According to hybrid DFT (HSE06), the Sc-Ag-Al-Sn compound ScAgAlSn [Pmmm, no. 47] (remark: without LO-TO splitting) has a highest Γ-point phonon frequency of 263 cm-1.

At the DFT-PBEsol level, the Mg-La-Cu compound Mg2LaCu2 [I4/mmm, no. 139] (at the lattice parameters of Mg2LaPt2) shows an electron-phonon resistivity at 300 K of 15.3 μΩ·cm.

Measurements on HfO2 (phase not stated) find a thermal conductivity of 1.7 W/(m K) (298 K, typical insulator ceramic, specific gravity 9.0), a thermal conductivity of 1.73 W/(m K) (ceramic) and a thermal conductivity of 1.1 W/(m K) (298 K). According to DFT (r2SCAN), rutile HfO2 [P42/mnm] (remark: doubtful: two programs disagree under PBEsol) has a mean phonon thermal conductivity κph at a temperature of 300 K of 28.16 W m⁻¹ K⁻¹, a phonon thermal conductivity perpendicular to the c-axis at room temperature of 24.58 W m⁻¹ K⁻¹, a c-axis phonon thermal conductivity κph at room temperature of 35.31 W m⁻¹ K⁻¹ and an average lattice thermal conductivity of the isotopically pure crystal at room temperature of 28.33 W m⁻¹ K⁻¹.

At the HSE06+BSE level, Mg3ZnO4 [C2/m] (-1.6% biaxial strain in the (010) plane) shows a refractive index at 589 nm including excitonic effects of 1.892.

According to hybrid DFT (HSE06), Sr6SSe3Te2 [C2/m] (on the lattice of Ba6SSe3Te2) has a calculated lowest direct bandgap of 2.859 eV.

At the hybrid DFT (HSE06) level, In4AlAs2Sb3 [Cm] shows a calculated VBM–CBM gap of 0.48 eV.

At the DFT-PBEsol level, La2NiZn [Amm2] shows a lowest optical phonon frequency at Γ (imaginary shown as negative) of 49.03 cm-1.

At the DFT-PBEsol level, CdCN2 [R-3m] (remark: doubtful: two programs disagree under PBEsol) shows a mean phonon thermal conductivity κph at a temperature of 300 K of 5.899 W m⁻¹ K⁻¹, a c-axis phonon thermal conductivity κph at room temperature of 6.673 W m⁻¹ K⁻¹ and an average lattice thermal conductivity of the isotopically pure crystal at room temperature of 5.944 W m⁻¹ K⁻¹.

At the hybrid DFT (HSE06) level, TiCu2Al [Fm-3m] (+2% biaxial strain in the (110) plane) shows a calculated VBM–CBM gap of 0.00 eV.

At the TM level, the Fe-Co-In-Sn compound Fe8Co2InSn [I4/mmm, no. 139] shows a net magnetization of 1.93 μ_B/atom.

According to DFT-PBEsol, calcium rhodium tin germanide (CaRh3SnGe) [P-6m2, no. 187] has a volume per atom of 18.1 A^3/atom.

According to DFT (r2SCAN), hafnium zirconium silicide (HfZrSi) [P4/nmm, no. 129] (at the lattice parameters of HfTiSi) has a lowest optical phonon frequency at Γ (imaginary shown as negative) of 107.5 cm-1.

According to DFT-PBEsol, silver mercury tin sulfide (Ag2HgSnS4) [I-42m, no. 121] (under uniaxial strain of +1% in the [001] direction, other dimensions fixed) has a strain energy Es of 0.556 meV/atom and an applied uniaxial stress (σ > 0 for tension) of 0.741 GPa.

At the AM05 level, Rb2Na2HfS4 [C222] shows a calculated lowest direct bandgap of 2.974 eV.

At the AM05 level, In2Al2NSb3 [Pmm2] shows a mean density of states in a window of roughly ±0.4 eV centred on EF of 0.185 states/eV per atom.

At the DFT-PBEsol level, the Au-Ag-Ni-In compound Au2AgNiIn2 [C2, no. 5] (biaxially strained by +2% in the (010) plane) shows a mean density of states in a window of roughly ±0.2 eV centred on EF of 0.443 states/eV per atom, a strain energy Es of 5.503 meV/atom and a mean in-plane stress (negative in compression) of 2.348 GPa.

When SnSe (Pnma) is measured, the smallest direct gap is 1.3 eV (bulk). At the mBEEF level, SnSe (tin monoselenide) [P3m1, no. 156] (remark: doubtful: the gap is so narrow that the bands may be crossed or inverted) shows a calculated lowest direct bandgap of 1.044 eV.

At the RPA@r2SCAN level, TiAg2 [P6/mmm] shows a formation energy of 0.12 eV per atom.

In the lab, unstrained InN (P63mc) shows a volume of 15.39 Å³/atom (diffraction). At the hybrid DFT (HSE06) level, rock-salt InN [Fm-3m] (+0.5% uniaxial strain along [111]) shows a volume per atom of 12.5 A^3/atom.

According to hybrid DFT (HSE06), K2 Li4 P1 Sb1 [Pmm2, no. 25] has a D_calc of 2.186 g cm⁻³, a mean nearest-neighbor separation of 2.734 Å, a lattice constant a of 4.522 Å, a unit-cell parameter b of 6.798 Å, a lattice constant c of 6.393 Å and a P-site bond length averaged over the 6 nearest neighbours of 2.567 Å.

According to HISS, Ag2CO3 (silver(I) carbonate) [P2_1/m, no. 11] (remark: without LO-TO splitting) has a highest Γ-point phonon frequency of 1617 cm-1.

At the r2SCAN+rVV10 level, bismuth gallium telluride (BiGa3Te6) [R3m, no. 160] shows a mean density of states in a window of roughly ±0.2 eV centred on EF of 0.310 states/eV per atom.

Experimentally, unstrained RuIn3 (P42/mnm) has a = 6.995, c = 7.236 Å (powder X-ray diffraction). According to DFT (r2SCAN), the Ru-In compound RuIn3 [P4_2/mnm, no. 136] (+0.8% [110] uniaxial strain) has a lattice constant a of 7.047 Å, a lattice constant c of 7.269 Å, a D_calc of 8.198 g cm⁻³, a mean nearest-neighbor separation of 2.674 Å, a minimum first-shell coordination distance d_min of In of 2.653 Å and a maximum first-shell In–neighbour separation r_max of 2.786 Å.

According to AM05, ordered Ga0.6Al0.4N [I-4m2, no. 119] (remark: doubtful: it includes the strain energy of another functional's geometry) has a formation energy of -0.83 eV per atom.

According to EAM (force field), the Pt-Au compound Pt2Au [Immm, no. 71] has a volume per atom of 15.6 A^3/atom.

According to DFT (r2SCAN), As1 Ga1 In1 P1 [P-4m2, no. 115] (remark: without LO-TO splitting) has a highest Γ-point phonon frequency of 347 cm-1.

According to PBEsol0, MgHg3SSe2Te [Cm] (-1.2% biaxial strain in the (100) plane) has a calculated VBM–CBM gap of 1.35 eV.

At the DFT (r2SCAN) level, Hf2NbC3 [P-3m1] (remark: without LO-TO splitting) shows a highest Γ-point phonon frequency of 651 cm-1.

According to hybrid DFT (HSE06), the K-Cd-Sn-Bi compound K2CdSnBi2 [P3m1, no. 156] (at the lattice parameters of K2PbSnBi2) has a calculated VBM–CBM gap of 0.00 eV.

At the DFT (LDA) level, ordered Sn0.2Si0.3Ge0.5 [R3m, no. 160] (remark: doubtful: it includes the strain energy of another functional's geometry) shows a formation energy of 0.08 eV per atom.

According to DFT (r2SCAN), BaPt4Au [P-6m2] has a formation energy of -0.56 eV per atom.

At the AM05 level, magnesium zinc selenide (MgZn2Se3) [Imm2, no. 44] shows a formation energy of -0.83 eV per atom.